LaSF in P-6m2; r2SCAN shifted to the HSE06 gap; n(E ⊥ c) at 589 nm: 2.35; index of refraction for c-polarized light (589 nm): 2.42; vs experiment: LaSF (tetragonal, PbFCl type, P4/nmm): refractive index = 2.06 (least principal value, immersion)
SnRb2Te2S in P-1; r2SCAN+rVV10 shifted to the HSE06 gap; refractive index at 589 nm in a direction 9° from the a axis: 2.11; n (λ = 589 nm, E at 30° to c): 2.31; n (λ = 589 nm, E at 33° to b): 2.57
Al2PbS4 in Cccm; r2SCAN shifted to the HSE06 gap; refractive index n along [100] at λ = 589 nm: 2.48; nb(589 nm): 2.61; index of refraction for c-polarized light (589 nm): 2.59
Cr5KSe8 in C2/m; r2SCAN shifted to the HSE06 gap; n (λ = 589 nm, E at 18° to c): 2.91; nb(589 nm): 3.38; refractive index at 589 nm in a direction 34° from the a axis: 3.64
ULi6KO6 in R-3m; r2SCAN+U shifted to the HSE06 gap; n(E ⊥ c) at 589 nm: 1.83; index of refraction for c-polarized light (589 nm): 1.77
GeSb2Se4 in R-3m; r2SCAN shifted to the HSE06 gap + SOC; n(E ⊥ c) at 589 nm: 5.26; index of refraction for c-polarized light (589 nm): 6.73
C2H4N4O in P21/c; r2SCAN+rVV10 shifted to the HSE06 gap; refractive index at 589 nm in a direction 5° from the a axis: 1.48; nb(589 nm): 1.72; n (λ = 589 nm, E nearly ⊥ ab): 2.00
kesterite ZnAg2SiSe4; r2SCAN shifted to the HSE06 gap; n(E ⊥ c) at 589 nm: 2.89; index of refraction for c-polarized light (589 nm): 2.85
BCl3 in P63/m; r2SCAN+rVV10 shifted to the HSE06 gap; n(E ⊥ c) at 589 nm: 1.75; index of refraction for c-polarized light (589 nm): 1.55
C17H8Br2O3 in C2/c; r2SCAN+rVV10 shifted to the HSE06 gap; n (λ = 589 nm, E at 29° to c): 1.61; nb(589 nm): 2.12; refractive index at 589 nm in a direction 13° from the a axis: 2.52
ReK2F8 in Pnma; r2SCAN shifted to the HSE06 gap; refractive index n along [100] at λ = 589 nm: 1.58; nb(589 nm): 1.60; index of refraction for c-polarized light (589 nm): 1.58
C14H14Cl2CuN2 in P-1; r2SCAN+rVV10 shifted to the HSE06 gap; n (λ = 589 nm, E at 8° to c): 1.63; refractive index at 589 nm in a direction 5° from the a axis: 1.99; index of refraction at 589 nm for light polarized almost perpendicular to the ac-plane: 2.36
Zn2PbCs3F9 in P-3m1; r2SCAN shifted to the HSE06 gap; n(E ⊥ c) at 589 nm: 1.66; index of refraction for c-polarized light (589 nm): 1.67
PuLaO2Br2 in P4mm; r2SCAN+rVV10 shifted to the HSE06 gap; n(E ⊥ c) at 589 nm: 2.12; index of refraction for c-polarized light (589 nm): 2.05
TeO2 in Pmc21; r2SCAN+rVV10 shifted to the HSE06 gap; refractive index n along [100] at λ = 589 nm: 2.31; nb(589 nm): 2.23; index of refraction for c-polarized light (589 nm): 2.16; vs experiment: TeO2 (P41212): refractive index = 2.27 (at 589 nm, in the basal plane); TeO2 (alpha-TeO2 tetragonal, P41212): refractive index = 2.4602 (single crystal, at 532 nm, along c)
CdMg2O3 in P-3m1; r2SCAN shifted to the HSE06 gap; n(E ⊥ c) at 589 nm: 1.91; index of refraction for c-polarized light (589 nm): 1.98